DFT results

The (11-20) surface plane of AuBa2O2Br (#166) (6.4 Å film) was studied in DFT (PBEsol), where its calculated energy gap equals 1.78 eV.
Ag4Cu (#71) was studied in r2SCAN+rVV10, where its calculated energy gap equals 0.00 eV.
The (110) surface plane of ZnCd2Se3 (#36) (8.2 Å film) was studied in hybrid DFT (HSE06), where its calculated energy gap equals 2.61 eV. In experiments on bulk ZnCd2Se3 (alloy, P63mc), the band gap is 1.99 eV (295 K, photoluminescence).
ordered Ba0.5Sr0.5AgAuSnSe4 (#3) was studied in PBE0, where its calculated energy gap equals 1.87 eV.
Within hybrid DFT (HSE06), the (001) surface plane of Al2Ta3C (#213) (7.0 Å film) is found to have a calculated energy gap of 0.00 eV.
The (100) surface plane of Li4OBr2 (#139) (7.8 Å film) was studied in hybrid DFT (HSE06), where its calculated energy gap equals 5.29 eV.
The (100) surface plane of Sn2PbTe3 (#71) (4.5 Å film) was studied in hybrid DFT (HSE06), where its calculated energy gap equals 1.26 eV.
The (110) surface plane of Au4PtSc5 (#123) (7.1 Å film) was studied in hybrid DFT (HSE06), where its calculated energy gap equals 0.00 eV.